Computed values

La2GaTe (Cmcm) by r2SCAN+rVV10 => largest atomic moment 0.12 μB, magnetisation 0.00 T, size of the spin polarisation at Fermi level 0.00 %, lead of parallel spins over the best other order -6 meV per magnetic atom
Mn2ZrSe6 (P-3m1) by r2SCAN+rVV10 (remark: the magnetic order is undecided) => largest atomic moment 3.39 μB, magnetisation 0.35 T, size of the spin polarisation at Fermi level 79 %, lead of parallel spins over the best other order 0.0 meV per magnetic atom
RhPd2 (P-3m1) by DFT-r2SCAN => largest atomic moment 1.17 μB, magnetisation 0.54 T, size of the spin polarisation at Fermi level 30 %, lead of parallel spins over the best other order 21 meV per magnetic atom
YFeGa (Imma) by DFT-r2SCAN (remark: the magnetic order is undecided) => largest atomic moment 2.76 μB, magnetisation 0.00 T, size of the spin polarisation at Fermi level 0.00 %, lead of parallel spins over the best other order -3 meV per magnetic atom
CuAl2-type iron distannide by DFT-PBEsol => largest atomic moment 1.73 μB, magnetisation 0.00 T, size of the spin polarisation at Fermi level 0.00 %, lead of parallel spins over the best other order -42 meV per magnetic atom; vs lab value: ordered moment = 1.7 μB (for Fe, at 5 K)
MnPd3Ge2 (Pnma) by DFT-r2SCAN (remark: the magnetic order is undecided) => largest atomic moment 3.97 μB, magnetisation 0.51 T, size of the spin polarisation at Fermi level 25 %, lead of parallel spins over the best other order 3 meV per magnetic atom
Fe3Zn (Pm-3m) by DFT-r2SCAN => largest atomic moment 2.74 μB, magnetisation 1.88 T, size of the spin polarisation at Fermi level 75 %, lead of parallel spins over the best other order 135 meV per magnetic atom
spinel manganese gallium oxide by r2SCAN+U => largest atomic moment 4.05 μB, magnetisation 0.00 T, lead of parallel spins over the best other order -24 meV per magnetic atom; vs lab value: ordered moment = 3.6 μB (spinel, for Mn, Mn2+ on tetrahedral A sites, neutron diffraction)
SrLaMnTaO6 (Pc) by DFT-r2SCAN => largest atomic moment 4.16 μB, magnetisation 0.00 T, lead of parallel spins over the best other order -9 meV per magnetic atom
HfVO4 (P2/c) by r2SCANh (remark: the magnetic order is undecided) => largest atomic moment 0.77 μB, magnetisation 0.00 T, lead of parallel spins over the best other order -1 meV per magnetic atom
Y5Nb2O12 (C2/m) by DFT-r2SCAN => largest atomic moment 0.18 μB, magnetisation 0.00 T, lead of parallel spins over the best other order -17 meV per magnetic atom
CaPd2O4 (I4_1/a) by DFT-r2SCAN => largest atomic moment 0.30 μB, magnetisation 0.19 T, size of the spin polarisation at Fermi level 50 %, lead of parallel spins over the best other order 11 meV per magnetic atom
Ca3CuNi4(SO4)8 (P-1) by r2SCAN+U (remark: the magnetic order is undecided) => largest atomic moment 1.73 μB, magnetisation 0.00 T, lead of parallel spins over the best other order -8 meV per magnetic atom
Fe9Al15O32 (C2/m) by DFT-r2SCAN (remark: the magnetic order is undecided) => largest atomic moment 3.48 μB, magnetisation 0.00 T, lead of parallel spins over the best other order -29 meV per magnetic atom
Lu16Bi15AuO48 (P1) by DFT-r2SCAN => largest atomic moment 0.70 μB, magnetisation 0.02 T
Mg3Al4Mo(HPO4)4(PO4)4·8H2O (P1) by PBE0 (remark: the magnetic order is undecided) => largest atomic moment 1.18 μB, magnetisation 0.03 T